Calculated properties

K₂NbSe₆Ta [Fm-3m, no. 225], pressurized to 4 GPa
functional: PBE+rVV10L
V/N: 25.3 Å³/atom

AuFe₆Pt [P4/mmm, no. 123]
functional: PET-OMat-S (machine-learned potential)
V/N: 13.2 Å³/atom

CdMg₄Te₅ [R3m, no. 160]
functional: PBE
calculated bandgap energy: 1.61 eV

Cu₆GeSn [Pmm2, no. 25]
functional: PBEsol
remark: doubtful: it includes the strain energy of another functional's geometry
ΔHf: 0.00 eV atom⁻¹

HfSe₈Zr₃ [R-3m, no. 166]
functional: PBEsol
near-Fermi-level density of states (DOS, window half-width ≈ 0.4 eV): 0.356 states/eV per atom

PbSeSnTe [Pmn2₁, no. 31], pressurized to 6 GPa
functional: B3LYP
calculated bandgap energy: 0.99 eV

BN (boron nitride) [P6₃/mmc, no. 194], biaxial ε∥ = +2.4%, (0001) plane
functional: non-SCC DFTB+LJ (tight binding)
remark: doubtful
hole conductivity effective mass (directional harmonic mean): 1.069 m0

Ca₂Hf₃O₉Pb [P4/mmm, no. 123], lattice parameters set to Sr₂PbHf₃O₉ values
functional: HSE06@PBE
calculated lowest direct band-gap energy E_dir: 4.284 eV

B₄CoFePt₂ [Pm, no. 6]
functional: LDA
min. B–1NN distance: 1.804 Å
distance from B to its farthest first-shell neighbor: 2.247 Å

O₄Sn₃Zn [Pmm2, no. 25], biaxial ε∥ = +1%, (001) plane
functional: PBE+D3(BJ)
distance from O to its farthest first-shell neighbor: 2.258 Å
strain perpendicular to the (001) plane: -0.516 %

Nb₄P₅Ta [P-6m2, no. 187], biaxial ε∥ = +2%, (0001) plane
functional: HSE06
calculated bandgap energy: 0.00 eV

Ta3Nb2N5 [Amm2]
functional: PBEsol
near-Fermi-level density of states (DOS, window half-width ≈ 0.2 eV): 0.067 states/eV per atom

Ga₃STe₂ [P3m1, no. 156], P3m1 ordering, 33% unlike pairs
functional: r²SCAN
remark: doubtful: a label or description may not fit the structure that was computed
near-Fermi-level density of states (DOS, window half-width ≈ 0.4 eV): 0.391 states/eV per atom
ΔE relative to the P-3m1 ordered structure (33% unlike pairs): 0.010 meV atom⁻¹

Fe₂MnNi₃ [P2/m, no. 10]
functional: SevenNet-l3i5 (machine-learned potential)
V/N: 11.3 Å³/atom

Ga₄P₃Sb [P-43m, no. 215], lattice parameters set to Al₄SbP₃ values
functional: PET-OMAD-S (machine-learned potential)
arithmetic mean of the Voigt and Reuss shear moduli: 40.10 GPa
aggregate Young's modulus Y (VRH): 99.58 GPa
elastic tensor component C11: 101.6 GPa
elastic tensor component C12: 45.59 GPa
elastic tensor component C44: 51.01 GPa
polycrystalline Poisson's ratio ν (Hill average): 0.242

B2 rhodium aluminide
functional: PBEsol
V/N: 13.1 Å³/atom

Co₁₀NiPt₅ [Pm, no. 6]
functional: PBEsol
near-Fermi-level density of states (DOS, window half-width ≈ 0.4 eV): 0.942 states/eV per atom
spin polarization near the Fermi level: -55.39 %
largest local magnetic moment (spin contribution): 1.846 μ_B

HfZr3O8 [P-42m]
functional: AM05
electron effective mass m*: 0.79 m0

SrYGaO4 [I4mm], at 12 GPa
functional: PBE
electron effective mass m*: 0.56 m0

Hf₃N₄Ru [R-3m, no. 166]
functional: PBE
ΔHf: -1.20 eV atom⁻¹

Ag₂AlGaSe₄ [Aem2, no. 39]
functional: PBE
mass density: 5.059 g/cm³
mean nearest-neighbour (NN) spacing: 2.458 Å
a-axis lattice constant: 8.479 Å
unit-cell edge length b: 8.375 Å
c lattice constant: 11.62 Å

lonsdaleite (C) [P63/mmc]
functional: PBEsol
mass density: 3.554 g/cm³
mean nearest-neighbour (NN) spacing: 1.533 Å
a-axis lattice constant: 2.497 Å
c lattice constant: 4.158 Å
avg. NN distance at the C site (4 neighbors): 1.539 Å
lab value: a = 2.52, c = 4.12 Å (diffraction); C (hexagonal, P63/mmc): density = 2.25 g/cm³ (293 K)

cubic monostrontium ruthenate [Pm-3m, no. 221]
functional: LDA
net magnetization: 0.19 Bohr magnetons per atom
lab value: SrRuO3 (orthorhombic perovskite, Pnma): saturation moment per atom = 0.32 μB (single crystal, magnetization)

Al₄As₄In₃P₃ [R3m, no. 160]
functional: PBEsol
a-axis lattice constant: 4.074 Å
c lattice constant: 70.03 Å
mass density: 4.182 g/cm³
mean nearest-neighbour (NN) spacing: 2.479 Å
min. In–1NN distance: 2.518 Å
distance from In to its farthest first-shell neighbor: 2.565 Å

CoPd₂PtSi₄ [Pm, no. 6]
functional: SevenNet-l3i5 (machine-learned potential)
ΔHf: -0.56 eV atom⁻¹

ReS₄W [P-6m2, no. 187], pressurized to 1 GPa
functional: rSCAN
remark: doubtful: the cells may be in different spin or electronic states, so their differences needn't come from the stated change
near-Fermi-level density of states (DOS, window half-width ≈ 0.2 eV): 0.376 states/eV per atom

HfO₆Sn₂Zr [P4/mmm, no. 123]
functional: PBE
remark: without LO-TO splitting
highest optical phonon frequency at Γ: 744 cm-1

C₂CuInO₆ [R-3, no. 148], biaxial ε∥ = +1.5%, (0001) plane
functional: PBE
a-axis lattice constant: 4.923 Å
c lattice constant: 15.82 Å
mass density: 4.476 g/cm³
mean nearest-neighbour (NN) spacing: 1.492 Å
min. In–1NN distance: 2.212 Å
distance from In to its farthest first-shell neighbor: 2.212 Å

CrO₆W [P2₁, no. 4]
functional: r²SCAN
remark: doubtful
electron effective mass m*: 0.93 m0

Rb2TaNbO6 [Fm-3m]
functional: MACE-MPA-0 (machine-learned potential)
V/N: 13.7 Å³/atom

BrCl₂CsSn [P4/mmm, no. 123]
functional: PBE
mass density: 3.577 g/cm³
mean nearest-neighbour (NN) spacing: 3.070 Å
a-axis lattice constant: 5.611 Å
c lattice constant: 5.935 Å
avg. NN distance at the Sn site (6 neighbors): 2.859 Å

K5AgS3 [P-62m]
functional: PBE
remark: doubtful: it includes the strain energy of another functional's geometry
ΔHf: -0.82 eV atom⁻¹